First-principles data

With GGA-PBEsol, we obtain for V4W in I4/m a lowest optical phonon at the zone centre (negative if imaginary) of 174.9 cm⁻¹.

With HSE06 hybrid DFT, we obtain for CaMgSe2 in R3m a calculated smallest direct gap of 3.369 eV.

Calculations on TiPtAg in I4mm with OFR2 yield a density of states within about 0.2 eV of the Fermi level of 0.484 states/eV per atom and a mean Fermi velocity of 3.693 10⁵ m/s.

With r2SCAN+SOC, we obtain for BaPdZn2 in R-3m (+3.6% biaxial strain in the (0001) plane) a volume of 25.3 Å³/atom.

Calculations on GeSi5C2 in Pmm2 (+2.4% uniaxial strain along [100]) with r2SCAN meta-GGA yield a volume of 15.1 Å³/atom.

With PET-OMat-S (machine-learned potential), we obtain for Cu5In in C2/m (remark: without LO-TO splitting) a highest zone-center phonon frequency of 227 cm-1.

Calculations on KInTe2 in I-4m2 with vdW-DF3-opt1 yield a formation energy of -0.66 eV/atom.

With GGA-PBEsol, we obtain for Cu2ZnGeSe2Te2 in Fmm2 a volume of 23.9 Å³/atom.

With HSE06 hybrid DFT, we obtain for 2H-SiGe (+3.6% shear strain between [11-20] and [0001]) a calculated smallest direct gap of 1.000 eV, an energy relative to the unstrained cell of 4.399 meV/atom and a shear stress of 1.831 GPa.

With GGA-PBEsol, we obtain for MoNi2 in Cmcm a density of states within about 0.2 eV of the Fermi level of 0.840 states/eV per atom, a shear modulus (Hill average) of 98.08 GPa, a Young's modulus (Hill average) of 261.3 GPa, a Poisson's ratio (Hill average) of 0.332, a longitudinal speed of sound in a polycrystal of 6.271 km/s and a transverse speed of sound in a polycrystal of 3.143 km/s.

With RPA@r2SCAN, we obtain for Ti4MoWC4 in Pm a formation energy of -0.67 eV/atom.

Calculations on CaLaIrGa in Amm2 with r2SCAN meta-GGA yield a formation energy of -0.66 eV/atom.

Calculations on Ba2LaNbO6 in C2/m (+2% uniaxial strain along [100]) with LC-ωPBE yield a calculated band gap of 10.09 eV.

Calculations on LuAgSSe in R-3m (-3% biaxial strain in the (11-20) plane) with r2SCAN meta-GGA yield an energy relative to the unstrained cell of 8.476 meV/atom and a mean in-plane stress, positive in tension of -2.073 GPa.

With GGA-PBEsol, we obtain for Mg4ZnO5 in I4/mmm (+2.4% biaxial strain in the (001) plane) (remark: without LO-TO splitting) a highest zone-center phonon frequency of 645 cm-1.

Calculations on lithium hydrogen selenide in Cc (+1.6% uniaxial strain along [001]) with HSE06 hybrid DFT yield a lowest optical phonon at the zone centre (negative if imaginary) of 78.47 cm⁻¹.

Calculations on Ni6Ga4AlTl in I4/mmm with BLYP (remark: doubtful: it includes the strain energy of another functional's geometry) yield a formation energy of -0.07 eV/atom.

With MACE-MPA-0 (machine-learned potential), we obtain for BeZnSn2As4 in I-4 a volume of 24.4 Å³/atom.

With r2SCAN meta-GGA, we obtain for Ge5SiN8 in F-43m (-0.75% biaxial strain in the (111) plane) a lattice constant a of 8.102 Å, a density of 6.287 g/cm³, a mean distance to the nearest neighbour of 1.871 Å, a shortest distance from N to its first shell of neighbours of 1.800 Å, a longest distance from N to its first shell of neighbours of 1.998 Å and a strain normal to the (111) plane of 0.227 %.

When As2O3 (isotropic, octahedral form, Fd-3m) is measured, the refractive index is 1.755 (at 589 nm, made by sublimation). Calculations on As2O3 in R3m with HSE06+BSE yield a binding energy of the lowest direct exciton of 0.503 eV, an energy of the lowest bright exciton of 4.031 eV and a refractive index at 589 nm with excitons of 1.986.

Calculations on BaAs2Sb in C2/m with GGA-PBEsol yield a volume of 29.3 Å³/atom.

With GGA-PBEsol, we obtain for PtO2F in C2221 a formation energy of -0.35 eV/atom.

Calculations on BaSr in Cmmm with r2SCAN meta-GGA yield a lattice constant a of 5.024 Å, a lattice constant b of 6.901 Å, a lattice constant c of 6.911 Å, a density of 3.118 g/cm³ and a mean distance to the nearest neighbour of 4.268 Å.

Calculations on ZrAgZn in P-6m2 with GGA-PBEsol yield a resistivity from phonons at 300 K (in the basal plane) of 87.81 μΩ cm, a resistivity from phonons at 300 K (along c) of 17.21 μΩ cm, an electron-phonon coupling constant λ of 0.593 and an electrons' mean free path at 300 K of 3.686 nm.

Calculations on B2NP in P-4m2 (-3% biaxial strain in the (110) plane) with PET-OMat-S (machine-learned potential) yield a lowest optical phonon at the zone centre (negative if imaginary) of 276.3 cm⁻¹.

Calculations on ScI3 in R-3 (+3% biaxial strain in the (0001) plane) with PET-OMat-S+D3(BJ) (machine-learned potential) (remark: without LO-TO splitting) yield a highest zone-center phonon frequency of 241 cm-1.

Measurements on unstrained Cu2SiS3 (Cc) find a band gap of 2.56 eV (powder). Calculations on monoclinic Cu2SiS3 (-1.5% biaxial strain in the (001) plane) with r2SCAN meta-GGA yield a calculated band gap of 1.58 eV.

With rVV10, we obtain for Ga3TeSe2 in Cm (remark: without LO-TO splitting) a highest zone-center phonon frequency of 278 cm-1.

With r2SCAN meta-GGA, we obtain for Ga2AlPAs2 in I-4m2 (at 1 GPa) a lattice constant a of 3.943 Å, a lattice constant c of 16.71 Å, a density of 4.437 g/cm³, a mean distance to the nearest neighbour of 2.404 Å, a shortest distance from Al to its first shell of neighbours of 2.431 Å and a longest distance from Al to its first shell of neighbours of 2.431 Å.

Calculations on Ag4Cl3Br in I-42m (-1.5% uniaxial strain along [001]) with GGA-PBEsol yield an energy relative to the unstrained cell of 0.070 meV/atom and a uniaxial stress, positive in tension of -0.056 GPa.

With HISS, we obtain for ReNi2 in Cmcm a lowest optical phonon at the zone centre (negative if imaginary) of 121.5 cm⁻¹.

Experiment gives HgTe (zinc blende, F-43m) a highest zone-centre phonon of 116 cm⁻¹ (film, 1.5 K, resonant Raman scattering). Calculations on zinc-blende mercuric telluride (-3% biaxial strain in the (001) plane) with BEEF-vdW (remark: without LO-TO splitting) yield a highest zone-center phonon frequency of 99 cm-1.